r²SCAN predicts that Ti4PdPtNi2Si4 (Pm, No. 6) (on the lattice of Hf4PdPtNi2Si4) has a computed bandgap energy of 0.70 eV.
r²SCAN gives Sc2TiO (P63/mmc) (+2% biaxial strain in the (0001) plane) a computed bandgap energy of 0.00 eV.
r2SCANh predicts that C5H5ClIN (P21/m) (-2.25% uniaxial strain along [001], other dimensions held) has a computed bandgap energy of 3.04 eV.
HSE06+D3(BJ) gives C26H16O2 (P21/c, No. 14) (+3% biaxial strain in the (010) plane, other dimensions held) (remark: doubtful: the cell isn't fully relaxed) a computed bandgap energy of 2.68 eV.
HSE06 gives KTlAu2I4 (I222, No. 23) (-3.6% biaxial strain in the (010) plane, other dimensions held) a computed bandgap energy of 3.37 eV.
HSE06+D3(BJ) predicts that HCl3 (P21/m, No. 11) has a computed bandgap energy of 3.60 eV.
B3PW91 predicts that naphthalene (C10H8) (at 1.5 GPa) has a computed bandgap energy of 4.11 eV. When C10H8 (P21/c) at ambient pressure is measured, the band gap is 5.0 eV (lower end of the quoted range of measured gaps).
HSE06 gives ZnAuSb (P63mc, No. 186) (+1.5% biaxial strain in the (0001) plane) a computed bandgap energy of 0.00 eV.
HSE06 predicts that Co2Pt3Ni2 (I4mm, No. 107) (+1.2% uniaxial strain along [110]) has a computed bandgap energy of 0.00 eV.
BEEF-vdW predicts that HfPt8 (I4/mmm) has a computed bandgap energy of 0.00 eV.
HSE06 predicts that Pd5Al (Cmmm, No. 65) has a computed bandgap energy of 0.00 eV.
BEEF-vdW predicts that Ba2SrRuS6 (I4/m, No. 87) (at 4.5 GPa) has a computed bandgap energy of 0.00 eV.
evGW0@r2SCAN predicts that HgI (mercurous iodide) (I4/mmm, No. 139) (-2% biaxial strain in the (001) plane) has a computed bandgap energy of 2.83 eV. Measurements on HgI (I4/mmm) find a band gap of 2.37 eV (at 300 K, by optical absorption, on a single crystal).
MS0 gives PbSn2ZnS4 (Pmm2, No. 25) a computed bandgap energy of 0.00 eV.
HSE06 predicts that WSi7C8 (P3m1, No. 156) has a computed bandgap energy of 0.00 eV.
HSE06 gives LaLu5IrTe2 (Amm2, No. 38) a computed bandgap energy of 0.00 eV.
r2SCAN+SOC gives TiAuAl (P63/mmc) (+1.5% biaxial strain in the (10-10) plane) a computed bandgap energy of 0.00 eV.
HISS gives FePd4Au (Pmmm, No. 47) (spins up-down-up-down) a computed bandgap energy of 0.00 eV.
mBEEF gives C2H6N10S2 (P-1, No. 2) (at 3 GPa) a computed bandgap energy of 2.27 eV.
DD-RSH-CAM gives β-oxygen a computed bandgap energy of 11.00 eV.
RS-DDH predicts that hexagonal close-packed argon has a computed bandgap energy of 14.12 eV. In experiments on Ar (fcc, Fm-3m), the band gap is 14.2 eV.
r2SCAN-L predicts that LuInSn2 (P4/nmm, No. 129) (+1.5% shear strain between [110] and [001]) has a computed bandgap energy of 0.00 eV.
vdW-DF-cx gives AgF2 (silver(II) fluoride) (Immm, No. 71) (+4.5% biaxial strain in the (010) plane) a computed bandgap energy of 0.00 eV. Experiment gives unstrained AgF2 (alpha-AgF2, Pbca) a band gap of 2.2 eV (ceramic, spectroscopic ellipsometry).
r²SCAN gives Sc2InAl2N5 (R3m, No. 160) (at 1.5 GPa) a computed bandgap energy of 1.24 eV.